First-principles data

As measured, BP (F-43m) has a volume of 11.68 Å³/atom (diffraction). With PET-OMat-S (machine-learned potential), we obtain for zincblende BP a volume of 11.7 Å³/atom.
With MACE-MPA-0 (machine-learned potential), we obtain for Pb2TeS in P4/mmm a volume of 31.8 Å³/atom.
With DFT-PBE, we obtain for ordered Na0.75Li0.25F in Pm-3m a volume of 12.1 Å³/atom.
With DFT-PBE, we obtain for CaGa2As2 in R-3m a volume of 23.7 Å³/atom.